NdCd (Pm-3m): theory against experiment

Lattice constant a: calculated: GGA-PBEsol 3.805 Å | measured: 3.819 Å (CsCl type, 298 K); 3.82 Å (powder X-ray diffraction)